Simulation summary

Ba$_{4}$PtPd in No. 12 / DFT (r2SCAN) / V/N 46.4 Å^3/atom
α-As2Te3 in C2/m / rev-vdW-DF2 / V/N 28.7 Å^3/atom; vs measured: volume = 28.25 Å³/atom (diffraction)
BaRu$_{2}$Ge$_{2}$ in No. 70, (010) biaxial strain, ε = +1.5% / DFT (r2SCAN) / V/N 22.0 Å^3/atom
CoNi$_{3}$Si$_{8}$ in No. 65, (010) biaxial strain, ε = +2.25% / DFT-PBEsol / V/N 13.0 Å^3/atom
Ti$_{2}$ZnN in No. 194 / DFT-PBEsol / V/N 12.8 Å^3/atom
Ag5Cu2Au in Pm / DFT-PBEsol / V/N 15.6 Å^3/atom
ordered In$_{0.8}$Ga$_{0.2}$As in No. 82 / HISS / V/N 26.7 Å^3/atom
CuMo$_{8}$ in No. 139, uniaxial [110] strain of +0.5% / EAM (force field) / V/N 15.5 Å^3/atom
Hg$_{2}$ZnSeTe$_{2}$ in No. 156, at 6 GPa / vdW-DF / V/N 30.4 Å^3/atom
ordered Sc$_{0.5}$Al$_{0.25}$Ga$_{0.25}$N in No. 6, at 20 GPa / DFT (r2SCAN) / V/N 10.9 Å^3/atom
Mn2PdAuSb2 in P-4m2 / MACE-MPA-0 (machine-learned potential) / V/N 21.2 Å^3/atom
Ti2ScN in P63/mmc / MACE-MPA-0 (machine-learned potential) / V/N 15.0 Å^3/atom